First-principles data

r²SCAN+rVV10 run on ZrAl31Bi16Sb16 (C2) finished: atomic volume = 30.7 Å³/atom
HSE06 run on CuCdGaS3 (P-4) finished: theoretical min. direct gap = 1.87 eV, theoretical band-gap energy (incl. SOC) = 1.86 eV
HSE06+D3 run on BiTeBr (P3m1) finished: formation energy = -0.50 eV per atom [experimental value: formation enthalpy -127.2 kJ/mol (298 K, from decomposition vapour pressure data)]
r2SCAN run on Ag8Zn4Sc3MoF28 (Pm) finished: calculated density = 5.12 g cm⁻³, signed distance to the hull of all other phases (positive above) = 49 meV atom⁻¹, atomisation energy per atom = 4.14 eV per atom
r²SCAN+rVV10 run on Sr4GaSb (Pnma) finished: formation energy = -0.72 eV per atom
r2SCAN run on ZrAuZn (P6_3/mmc), (0001) surface finished: ΔE_ads of undissociated H2O at the r²SCAN level = -1.04 eV
r2SCAN run on ordered PbZr0.25Ti0.75O3 (I4mm) finished: atomic volume = 13.4 Å³/atom
the study of a defect (r²SCAN, against HSE06's band edges, with one trapped carrier's self-interaction removed) run on Sm2MgPdO6 (P21/c), K on Sm's site finished: defect formation energy at mid-gap under the most favorable growth conditions = 1.88 eV